Computed values

When Ga2SnGeS6 (space group Fdd2) is calculated with r2SCAN+D3, the average volume per atom is 24 A^3/atom. Experiment gives Ga2SnGeS6 (Fdd2) a volume of 23.79 Å³/atom (298 K, diffraction).

When rhombohedral potassium iodate is calculated with RPBE (remark: it relaxed far from the starting structure), the average volume per atom is 22 A^3/atom. In experiments on KIO3 (P1), the volume is 17.76 Å³/atom (diffraction).

We ran revTPSS on MnP-type platinum monosilicide and found that its formation enthalpy is -0.7 eV per atom. Measurements on it find a formation enthalpy of -0.62 eV/atom (298.15 K).

We ran r2SCANh on bcc elemental tantalum and found that its Debye temperature (ΘD) is 263 K. In experiments on it, the Debye temperature is 245 K (bcc, 298 K).

We ran LDA on zinc-blende cadmium(II) selenide and found that its elastic stiffness constant C33 is 70.4 GPa, its elastic stiffness constant C44 is 24.1 GPa and its elastic stiffness constant C66 is 24.1 GPa.

We ran HSE06+D3 on B3 aluminum monophosphide and found that its bulk modulus K is 97 GPa. Experiment gives it a bulk modulus of 95 GPa.

We ran GGA-PBEsol on BaSm2CuO5 (space group Pnma, No. 62) and found that its formation enthalpy is -2.7 eV per atom.

We ran OFR2 on V5Ge3 (space group I4/mcm, No. 140) and found that its average volume per atom is 13 A^3/atom. In the lab, V5Ge3 (P63/mcm) shows a volume of 14.23 Å³/atom (diffraction).

We ran PET-MAD, harmonic, on a structure that the potential relaxed and DFT didn't on orthorhombic aluminium tungstate (remark: without LO-TO splitting) and found that its highest optical phonon frequency at Γ is 1030 1/cm.

When boron subphosphide (space group R-3m, No. 166) is calculated with HSE06+D3, the average volume per atom is 8 A^3/atom.

We ran HSEsol on KV2O4(IO3)3 (space group Ima2) and found that its calculated smallest valence-to-conduction band separation at the same k-point is 2.74 eV.

When rock-salt strontium monoxide (r2SCAN-optimized structure) is calculated with PBE0, the calculated bandgap is 5.5 eV. In the lab, it shows a band gap of 5.7 eV.